First-principles data

Compound; Symmetry; System; experiment; Method; Remark; Result
titanium manganese telluride TiMnTe4; No. 164; 2 GPa; -; MS-B86bl; -; magnetic moment per atom 0.50 μB per atom
Al6PAs5; C222; -; -; PBEsol; -; theoretical smallest direct gap 1.335 eV
Rb2PdHg2Cl8; C2/m; -; -; PBEsol; -; ε(0) 9.3
mercury sulfide HgS; No. 225; keeping the PbS lattice; -; rVV10; -; "electronic density of states near the Fermi level (within about 0.2 eV) 0.706 states/eV per atom; average Fermi velocity 4.000 10⁵ m/s"
Pb2Si3C3; Pm; -; -; PET-OMat-S (machine-learned potential); without LO-TO splitting; maximum zone-center phonon frequency (no LO-TO splitting) 888 cm⁻¹
cesium potassium sodium antimonide CsKNaSb; No. 164; -4.5% uniaxial strain parallel to [11-20]; -; LDA; -; volume per atom 36.9 A^3/atom
PBiO5; C2/c; -; -; PBEsol; doubtful; ε(0) 11.3
Ge3SiSn; No. 12; -; -; r²SCAN; -; "crystallographic density Dx 4.967 g cm⁻³; mean nearest-neighbor separation 2.456 Å; unit-cell parameter a 13.58 Å; lattice constant b 4.099 Å; lattice parameter c 10.03 Å; ∠(a, c) of the conventional cell 119.2 degrees"
nickel indium germanide Ni4InGe3; No. 229; -; -; PET-OMat-S (machine-learned potential); -; "longitudinal acoustic velocity (polycrystalline average) 4.053 km s⁻¹; S-wave velocity of the polycrystalline material 1.241 km s⁻¹; ΘD (elastic) 175.6 K"
AlBO4Zn; No. 82; (001) in-plane biaxial strain of -1.6%; -; DD-r²SCANH; -; theoretical band-gap energy 8.17 eV
full-Heusler AuBa2Sb; -; (001) in-plane biaxial strain of +3%; -; PET-OMat-S+D3(BJ) (machine-learned potential); -; "E_strain 13.31 meV atom⁻¹; average of the two in-plane principal stresses (tension taken as positive) 2.022 GPa"
hafnium zirconium oxide Hf2Zr2O; No. 123; -; -; SevenNet-0 (machine-learned potential); -; "Hill shear modulus 56.48 GPa; Hill Young's modulus EH 151.1 GPa; single-crystal elastic constant C11 214.0 GPa; single-crystal elastic constant C12 119.8 GPa; single-crystal elastic constant C13 118.9 GPa; single-crystal elastic constant C33 261.4 GPa"
scandium bismuth selenide ScBiSe3; No. 11; -; -; TASK; -; electron effective mass 0.68 mₑ
magnesium palladium telluride MgPdTe; No. 216; -; -; r²SCAN-L; -; formation enthalpy -0.67 eV per atom
Hf2PS2; R-3m; -; -; optB88-vdW; -; electronic density of states near the Fermi level (within about 0.2 eV) 0.324 states/eV per atom
LaGa4 intermetallic; No. 139; -; -; MACE-MPA-0 (machine-learned potential); -; volume per atom 20.8 A^3/atom
ZrAuAl; P63/mmc; -3% uniaxial strain along [11-20]; -; PBEsol; without LO-TO splitting; maximum zone-center phonon frequency (no LO-TO splitting) 345 cm⁻¹
NiAs-type SnCu; P63/mmc; +2% biaxial strain in the (0001) plane, other dimensions held; -; HISS; -; theoretical band-gap energy 0.00 eV
lanthanum nitride LaN2; No. 15; -; -; r²SCAN+SOC; -; volume per atom 14.7 A^3/atom
HfS2SnTe2; No. 164; -; -; optB88-vdW; -; electronic density of states near the Fermi level (within about 0.2 eV) 0.208 states/eV per atom
La2Cu2I; P-6m2; -; -; PBEsol; doubtful: two programs disagree under PBEsol; "unscreened plasma frequency along c 1.473 eV; ρ0λ along c 62.39 10⁻¹⁶ Ω m²"
barium iron bismuth oxide Ba3FeBi2O9; No. 164; 6 GPa; -; r²SCAN; -; volume per atom 14.3 A^3/atom
MgTiRuIr; F-43m; -1% biaxial strain in the (111) plane; -; HSE06; -; volume per atom 14.2 A^3/atom
YNi2Al3; P6/mmm; -; -; r²SCAN; -; lowest zone-centre optic mode frequency (negative when imaginary) 139.0 cm⁻¹
Hf2Nb3Mo intermetallic; No. 65; -; -; PBEsol; -; volume per atom 18.4 A^3/atom
lanthanum rhodium phosphide LaRhP; No. 109; -; -; BEEF-vdW; -; volume per atom 20.8 A^3/atom
Ni3Sb; I4/mmm; -; Ni3Sb (Pmmn): volume = 13.02 Å³/atom (diffraction); MS-PBEl; -; volume per atom 12.5 A^3/atom
MgCu5 intermetallic; No. 189; -; -; PBEsol; -; volume per atom 12.3 A^3/atom
CSi2Ta2Y; No. 123; -; -; rSCAN; -; theoretical band-gap energy 0.00 eV
VPd2Ni intermetallic; No. 123; -; -; r²SCAN; -; "crystallographic density Dx 10.07 g cm⁻³; mean nearest-neighbor separation 2.647 Å; unit-cell parameter a 2.678 Å; lattice parameter c 7.419 Å; average distance from the Ni site to its 12 nearest neighbors 2.654 Å"
erbium scandium indium oxide Er2ScInO; No. 123; -; -; r²SCAN; -; formation enthalpy -1.76 eV per atom
rhombohedral FeLaO3; -; 5 GPa; FeLaO3 (orthorhombic perovskite, Pnma) at ambient pressure: ordered moment = 4.6 μB (for Fe); LDA; -; "electronic density of states near the Fermi level (within about 0.2 eV) 0.661 states/eV per atom; spin polarization around the Fermi energy -68.73 %; largest local magnetic moment (spin contribution) 2.594 μ_B"